Calculated properties

1. EuB2O4 (Pbcn): r2SCAN theoretical density 4.62 g/cm^3, signed distance to the hull of all other phases (positive above) 11 meV/atom, atomization energy per atom 6.57 eV per atom [measured: density 4.61 g/cm³]
2. FeO (P42/mmc): r2SCAN+rVV10 E_form -1.28 eV per atom [measured: FeO (Fm-3m): formation enthalpy -272 kJ/mol, or -1.41 eV/atom (powder, tabulated thermochemical value)]
3. intermetallic Pd2Cu3Zn2 (R-3m, rhombohedral): r2SCAN theoretical density 9.74 g/cm^3, signed distance to the hull of all other phases (positive above) 87 meV/atom, atomization energy per atom 3.51 eV per atom, D(E_F) 0.25 per eV per atom
4. cesium indium iodide (CsInI4) (I41/a, tetragonal): HSEsol net magnetic moment μ 0.00 μB per atom